Simulation summary

[r²SCAN] theta-aluminum(III) oxide, (100) face: ionization potential (IP) = 7.11 eV
[r²SCAN] C2 Sc5 in R-3m: E_form = -0.39 eV atom⁻¹
[r2SCAN+DMFT at 600 K with a fixed double counting] As1 Fe1 Pd1 in P21/m, double counting: fixed, bands: r2scan, kelvin: 600: magnetic-ion contribution to the states at the poorer edge of the DMFT gap (0 if there is no gap or a wide band sets it) = 0.00 %
[r2SCAN+rVV10] Os1 Rh1 S5 Y1 in P-1: E_form = -1.06 eV atom⁻¹
[r²SCAN] ordered Sn0.8Si0.2 in P-1: volume per atom = 32.2 Å³ per atom
[r2SCAN+rVV10] As6 Mo1 Sn3 in C2/m: volume per atom = 22.1 Å³ per atom
[PBEsol] Ti3MnZn2N in Fd-3m: E_form = -0.68 eV atom⁻¹
[r²SCAN] Sn2 Y1 in Cmcm: net magnetic moment μ = 0.00 μB per atom
[r²SCAN] Sr3Tm2Si5 in P21/m: E_form = -0.63 eV atom⁻¹
[r²SCAN] SrCdPb in P63mc: E_form = -0.57 eV atom⁻¹
[r2SCAN+rVV10] CdI2-type silicon(IV) sulfide: volume per atom = 18.3 Å³ per atom [measured: SiS2 (I-42d): volume = 21.34 Å³/atom (diffraction)]
[r²SCAN] Al1 Be1 Li1 O3 in R3m: net magnetic moment μ = 0.00 μB per atom